DFT results

- Nb$_{3}$WO$_{8}$ (space group Cmmm, #65): SevenNet-0 (machine-learned potential) (remark: doubtful: it relaxed to a cell whose proportions differ from the given one's by over 8%) G$_{Hill}$ 60.14 GPa, Hill Young's modulus E$_{H}$ 164.8 GPa, Poisson's ratio (Hill) 0.370, polycrystalline longitudinal sound velocity 6.655 km/s, transverse sound velocity v$_{t}$ of the polycrystalline aggregate 3.024 km/s, Debye temperature derived from elastic moduli 438.2 K
- Ga$_{2}$AlBAs$_{4}$ (space group R3m, #160): PET-OMat-S (machine-learned potential) G$_{Hill}$ 42.61 GPa, Hill Young's modulus E$_{H}$ 106.1 GPa, stiffness matrix element C11 125.4 GPa, stiffness matrix element C12 41.01 GPa, stiffness matrix element C13 33.91 GPa, stiffness matrix element C33 156.5 GPa
- CoNiCu$_{2}$ (space group Cmmm, #65): MACE-MPA-0 (machine-learned potential) G$_{Hill}$ 67.80 GPa, Hill Young's modulus E$_{H}$ 178.0 GPa, Poisson's ratio (Hill) 0.312, polycrystalline longitudinal sound velocity 5.301 km/s, transverse sound velocity v$_{t}$ of the polycrystalline aggregate 2.768 km/s, Debye temperature derived from elastic moduli 408.7 K
- L12 TiPd$_{3}$: PET-OMat-S (machine-learned potential) G$_{Hill}$ 85.67 GPa, Hill Young's modulus E$_{H}$ 219.6 GPa, stiffness matrix element C11 250.1 GPa, stiffness matrix element C12 126.5 GPa, stiffness matrix element C44 106.6 GPa, Poisson's ratio (Hill) 0.282
- MnRuPtGa (space group F-43m): PET-OMat-S (machine-learned potential) G$_{Hill}$ 78.99 GPa, Hill Young's modulus E$_{H}$ 207.5 GPa, stiffness matrix element C11 252.3 GPa, stiffness matrix element C12 152.0 GPa, stiffness matrix element C44 107.0 GPa, Poisson's ratio (Hill) 0.314
- Mo4InSe8 (space group F-43m): PET-OMat-S (machine-learned potential) G$_{Hill}$ 32.40 GPa, Hill Young's modulus E$_{H}$ 84.00 GPa, stiffness matrix element C11 106.3 GPa, stiffness matrix element C12 49.96 GPa, stiffness matrix element C44 35.56 GPa, Poisson's ratio (Hill) 0.296
- Sn$_{2}$WCrS$_{8}$ (space group Pmm2, #25): PET-OMat-S (machine-learned potential) G$_{Hill}$ 13.12 GPa, Hill Young's modulus E$_{H}$ 34.23 GPa, Poisson's ratio (Hill) 0.304, polycrystalline longitudinal sound velocity 3.125 km/s, transverse sound velocity v$_{t}$ of the polycrystalline aggregate 1.658 km/s, Debye temperature derived from elastic moduli 199.5 K
- Ag$_{3}$In$_{3}$BiSb (space group Pm, #6): PET-MAD-S 1.6 (machine-learned potential) G$_{Hill}$ 11.34 GPa, Hill Young's modulus E$_{H}$ 31.67 GPa, Poisson's ratio (Hill) 0.397, polycrystalline longitudinal sound velocity 2.803 km/s, transverse sound velocity v$_{t}$ of the polycrystalline aggregate 1.159 km/s, Debye temperature derived from elastic moduli 134.3 K
- TaMoN$_{2}$ (space group P$\bar{6}$m2, #187): SevenNet-0 (machine-learned potential) (remark: doubtful: it relaxed to a cell whose proportions differ from the given one's by over 8%) G$_{Hill}$ 93.90 GPa, Hill Young's modulus E$_{H}$ 260.4 GPa, stiffness matrix element C11 475.4 GPa, stiffness matrix element C12 311.3 GPa, stiffness matrix element C13 288.2 GPa, stiffness matrix element C33 780.6 GPa
- TaVRe$_{2}$ (space group P2/m, #10): PET-MAD-S 1.6 (machine-learned potential) G$_{Hill}$ 72.85 GPa, Hill Young's modulus E$_{H}$ 194.9 GPa, Poisson's ratio (Hill) 0.338, polycrystalline longitudinal sound velocity 4.228 km/s, transverse sound velocity v$_{t}$ of the polycrystalline aggregate 2.092 km/s, Debye temperature derived from elastic moduli 283.0 K
- tetragonal ZrO$_{2}$: PET-OMat-S (machine-learned potential) G$_{Hill}$ 58.36 GPa, Hill Young's modulus E$_{H}$ 157.0 GPa, stiffness matrix element C11 348.4 GPa, stiffness matrix element C12 207.1 GPa, stiffness matrix element C13 55.67 GPa, stiffness matrix element C33 256.1 GPa [experimental value: Young's modulus 200 GPa (tetragonal (Y-TZP), ceramic, yttria-stabilised); ZrO2 (monoclinic, P21/c): shear modulus 96.5 GPa]
- Nb3WPd4Si4 (space group Pm): MACE-MPA-0 (machine-learned potential) G$_{Hill}$ 79.85 GPa, Hill Young's modulus E$_{H}$ 213.5 GPa, Poisson's ratio (Hill) 0.337, polycrystalline longitudinal sound velocity 5.861 km/s, transverse sound velocity v$_{t}$ of the polycrystalline aggregate 2.908 km/s, Debye temperature derived from elastic moduli 397.0 K
- Mn$_{2}$NiAgSb$_{2}$ (space group R3m, #160): PET-OMat-S (machine-learned potential) G$_{Hill}$ 25.32 GPa, Hill Young's modulus E$_{H}$ 69.00 GPa, stiffness matrix element C11 116.2 GPa, stiffness matrix element C12 68.97 GPa, stiffness matrix element C13 63.33 GPa, stiffness matrix element C33 129.8 GPa
- D022 TiAl3 (space group I4/mmm): EAM (force field) (remark: doubtful: it relaxed to a cell whose proportions differ from the given one's by over 8%) G$_{Hill}$ 49.75 GPa, Hill Young's modulus E$_{H}$ 130.3 GPa, stiffness matrix element C11 169.5 GPa, stiffness matrix element C12 98.76 GPa, stiffness matrix element C13 89.23 GPa, stiffness matrix element C33 139.9 GPa [experimental value: shear modulus 93 GPa (tI8, polycrystal, average of single-crystal constants), Young's modulus 220 GPa (nanoindentation), C11 217.7 GPa (tetragonal, single crystal), C12 57.7 GPa (tetragonal, single crystal), C13 45.5 GPa (tetragonal, single crystal), C33 217.5 GPa (tetragonal, single crystal)]
- Mo$_{6}$C$_{5}$ (space group C2/m, #12): PET-OMat-S (machine-learned potential) G$_{Hill}$ 120.8 GPa, Hill Young's modulus E$_{H}$ 290.8 GPa, Poisson's ratio (Hill) 0.203, polycrystalline longitudinal sound velocity 6.202 km/s, transverse sound velocity v$_{t}$ of the polycrystalline aggregate 3.784 km/s, Debye temperature derived from elastic moduli 553.2 K
- InScSi$_{2}$O$_{7}$ (space group C2, #5): SevenNet-0 (machine-learned potential) G$_{Hill}$ 60.95 GPa, Hill Young's modulus E$_{H}$ 161.1 GPa
- wurtzite Si$_{0.5}$Ge$_{0.5}$: PET-OMat-S (machine-learned potential) G$_{Hill}$ 51.93 GPa, Hill Young's modulus E$_{H}$ 125.4 GPa, ΔE relative to Pmma 13.68 meV atom⁻¹, Poisson's ratio (Hill) 0.208, Vickers hardness (empirical model) 7.842 GPa, polycrystalline longitudinal sound velocity 6.078 km/s
- coloradoite (HgTe): DFT (PBEsol) G$_{Hill}$ 13.92 GPa, Hill Young's modulus E$_{H}$ 37.59 GPa, stiffness matrix element C11 52.23 GPa, stiffness matrix element C12 36.73 GPa, stiffness matrix element C44 20.59 GPa, Poisson's ratio (Hill) 0.350 [experimental value: shear modulus 14.7 GPa, Young's modulus 39.4 GPa (290 K, Hill average from single-crystal stiffnesses), C11 53.61 GPa (sphalerite, 300 K), C12 36.6 GPa (zinc blende, 300 K), C44 21.1 GPa (single crystal), Poisson's ratio 0.35 (290 K, Hill average from single-crystal stiffnesses)]
- CuAlW$_{2}$O$_{8}$ (space group C2/c, #15): PET-OMat-S (machine-learned potential) G$_{Hill}$ 75.13 GPa, Hill Young's modulus E$_{H}$ 194.1 GPa, Poisson's ratio (Hill) 0.291, polycrystalline longitudinal sound velocity 5.861 km/s, transverse sound velocity v$_{t}$ of the polycrystalline aggregate 3.179 km/s, Debye temperature derived from elastic moduli 476.1 K
- Fe$_{9}$PtPdNi (space group Amm2, #38): EAM (force field) G$_{Hill}$ 37.55 GPa, Hill Young's modulus E$_{H}$ 103.2 GPa, Poisson's ratio (Hill) 0.374, polycrystalline longitudinal sound velocity 4.343 km/s, transverse sound velocity v$_{t}$ of the polycrystalline aggregate 1.947 km/s, Debye temperature derived from elastic moduli 285.2 K
- PtPd$_{3}$Si$_{4}$ (space group Pm, #6): PET-OMat-S (machine-learned potential) G$_{Hill}$ 59.16 GPa, Hill Young's modulus E$_{H}$ 156.9 GPa, Poisson's ratio (Hill) 0.326, polycrystalline longitudinal sound velocity 5.169 km/s, transverse sound velocity v$_{t}$ of the polycrystalline aggregate 2.625 km/s, Debye temperature derived from elastic moduli 354.0 K
- Zn2STe (space group P3m1): DFT-LDA G$_{Hill}$ 25.38 GPa, Hill Young's modulus E$_{H}$ 67.33 GPa, stiffness matrix element C11 98.92 GPa, stiffness matrix element C12 48.32 GPa, stiffness matrix element C13 40.81 GPa
- ScTiAl$_{2}$O$_{6}$ (space group P$\bar{3}$m1, #164): PET-OMat-S (machine-learned potential) G$_{Hill}$ 100.2 GPa, Hill Young's modulus E$_{H}$ 256.7 GPa, stiffness matrix element C11 318.3 GPa, stiffness matrix element C12 145.4 GPa, stiffness matrix element C13 131.8 GPa, stiffness matrix element C33 302.0 GPa
- In4As3N (space group P-43m): PET-MAD-S 1.6 (machine-learned potential) (remark: doubtful: differences from other cells or methods may come from unequal k-meshes, smearings or other settings) G$_{Hill}$ 28.01 GPa, Hill Young's modulus E$_{H}$ 74.04 GPa, stiffness matrix element C11 93.96 GPa, stiffness matrix element C12 56.67 GPa, stiffness matrix element C44 36.81 GPa